{"formula": "Ti4Ge3O", "sg": "Cmmm, no. 65", "xc": "BLYP", "density of states N(E) averaged over approximately EF ± 0.2 eV [states/eV per atom]": 0.696}
{"formula": "NaCaIrH6", "sg": "P4_2/mmc, no. 131", "xc": "optB88-vdW", "V/N [A^3/atom]": 10.3}
{"formula": "Cd3SSe2", "sg": "P3m1, no. 156", "xc": "AM05", "computed minimum direct energy gap [eV]": 0.723}
{"formula": "Mg2Ge2As3P", "sg": "C2, no. 5", "xc": "r²SCAN", "computed Eg [eV]": 1.44}
{"formula": "Sr2Se3", "sg": "P-1, no. 2", "xc": "GGA-PBEsol", "conduction-band effective mass [mₑ]": 0.30}
{"formula": "MgSnC2N4", "sg": "R-3m, no. 166", "xc": "PET-OMat-S (machine-learned potential)", "bulk modulus B0 [GPa]": 70}
{"formula": "C18H16S2", "sg": "P2_1/c, no. 14", "xc": "r2SCAN+D3(BJ)", "unit cell dimension a [Å]": 12.09, "lattice parameter c [Å]": 7.756, "ρ [g/cm^3]": 1.402, "mean nearest-neighbour (NN) spacing [Å]": 1.191, "lattice parameter β (conventional cell) [deg]": 108.2, "shortest H nearest-neighbour distance [Å]": 1.082}
{"formula": "InGa4P2As3", "sg": "Imm2, no. 44", "xc": "GLLB-SC", "conduction-band effective mass [mₑ]": 0.07}
{"formula": "tungsten diselenide", "sg": "P-6m2, no. 187", "case": "(0001)-plane biaxial strain: -3%", "xc": "TM", "mh* (harmonic average over directions) [mₑ]": 0.637, "experiment": "WSe2 (1H monolayer, P63/mmc): hole mass 0.4 m_e (monolayer, doped, scanning SET compressibility)"}
{"formula": "LaPt2SbAs", "sg": "P4/nmm, no. 129", "xc": "r²SCAN", "density of states N(E) averaged over approximately EF ± 0.2 eV [states/eV per atom]": 0.296}
{"formula": "InB3N2Sb2", "sg": "Pmm2, no. 25", "xc": "rev-vdW-DF2", "ΔHf [eV per atom]": 0.88}
{"formula": "NbCo2Al6", "sg": "Fmmm", "xc": "MACE-MPA-0 (machine-learned potential)", "bulk modulus B0 [GPa]": 137}
{"formula": "scheelite-type rubidium perrhenate", "xc": "GGA-PBEsol", "remark": "without LO-TO splitting", "highest optical phonon frequency at Γ [cm⁻¹]": 980}
{"formula": "UFeS3", "sg": "Cmcm", "case": "+0.8% uniaxial strain along [001]", "xc": "OFR2", "magnetic moment per atom [μB/atom]": 0.40}
{"formula": "Mg3SeTe2", "sg": "P-3m1, no. 164", "xc": "GGA-PBEsol", "lowest optical phonon frequency at Γ (imaginary shown as negative) [cm⁻¹]": 64.87}
{"formula": "Hg2TlAlCl4", "sg": "Cm, no. 8", "xc": "HSE", "computed Eg [eV]": 2.03}